Simulation summary

wurtzite AgBr (P6₃mc, #186), (112̄0) surface, 17.4 Å film
functional: r²SCAN
ionisation energy: 6.36 eV
measured: AgBr (Fm-3m): ionisation energy = 6 eV (p-type)

BiSbTe₃ (R3m, #160), 2D sheet, 1 layer
functional: PBE+D3(BJ)
remark: doubtful
ionisation energy: 5.10 eV

MoS₂, neutral V_{S} center in a sheet, under -2.4% of biaxial strain in its plane, 36-atom cell
functional: GGA-PBE
ionisation energy: 5.87 eV

α-quartz SiO2 (P3221), (0001) surface, 7.3 Å film
functional: GGA-PBEsol
ionisation energy: 8.50 eV
measured: SiO2 (amorphous): ionisation energy = 9.4 eV

HfS₂ (I4̄2d, #122), (110) surface, 5.8 Å film
functional: GGA-PBE
remark: doubtful: the cells may differ in a second way, such as a distortion that only some of them made, so their differences needn't come from the stated change
ionisation energy: 6.52 eV

zinc-blende GaP (F-43m), (110) surface, 15.4 Å film
functional: PBE+D3(BJ)
ionisation energy: 5.27 eV
measured: ionisation energy = 6.01 eV ((110) face)

GaAl₂As₂Sb (P3m1, #156), (112̄0) surface, 4.1 Å film
functional: HSE
ionisation energy: 5.76 eV

SnGeSi₄ (Cm, #8), (010) surface, 8.0 Å film, hydrogen-capped
functional: GGA-PBEsol
ionisation energy: 4.67 eV

wurtzite MgSe (P63mc), (11-20) surface, 4.2 Å film
functional: HSE06@PBE
ionisation energy: 7.06 eV

InAlAsSb (R3m), (11-20) surface, 8.7 Å film
functional: r²SCAN
ionisation energy: 5.16 eV

SnGe₂SeTe₂ (P3m1, #156), (112̄0) surface, 6.3 Å film
functional: HSE06@PBE
ionisation energy: 5.16 eV

ordered Mg₀.₅Cd₀.₅S (P4/mmm, #123), (110) surface, 10.6 Å film
functional: GGA-PBEsol
ionisation energy: 4.90 eV

Mg₂Sb₂Se₃S₃, 2D sheet
functional: PBE0@PBE
remark: doubtful
ionisation energy: 6.84 eV

ferroelectric LiTaO₃ (R3c, #161), (112̄0) surface, 10.4 Å film
functional: HSE06@PBE
ionisation energy: 7.87 eV

GaS (P-6m2), sheet, 1 layer
functional: HSE06@PBE
ionisation energy: 6.73 eV
measured: GaS (P63/mmc): ionisation energy = 6.5 eV (ultraviolet photoemission in ultrahigh vacuum)

SnPtS₄ (C2/m, #12), 2D sheet, 1 layer
functional: PBE+D3(BJ)
ionisation energy: 6.26 eV

GeO₂ (P4₃2₁2, #96), (100) surface, 10.0 Å film
functional: r²SCAN
ionisation energy: 8.75 eV

ordered PbSe₀.₅Te₀.₅ (R3̄m, #166), (112̄0) surface, 8.9 Å film
functional: DFT-LDA
ionisation energy: 4.94 eV

CaWO4 (I41/a), (001) surface, 8.6 Å film
functional: GGA-PBE
ionisation energy: 7.61 eV

Ta2Mo2O11 (R-3m), sheet, 1 layer
functional: HSE06@PBE
ionisation energy: 9.79 eV

ordered In₀.₆Ga₀.₄As (Cm, #8), (010) surface, 4.2 Å film
functional: PBE+D3(BJ)
ionisation energy: 5.04 eV

BiSb₃Se₃Te₃, neutral Se_{Te} center (site 3 of 3) in a sheet, 20-atom cell
functional: HSE
remark: doubtful
ionisation energy: 5.28 eV

Bi₂Te₃ (R3̄m, #166), 2D sheet, 1 layer
functional: PBE+D3
ionisation energy: 5.31 eV
measured: Bi2Te3 (R-3m): ionisation energy = 5.3 eV (photoemission threshold)

PbSe (Cmcm, #63), 2D sheet, 2 layers
functional: GGA-PBE
ionisation energy: 4.33 eV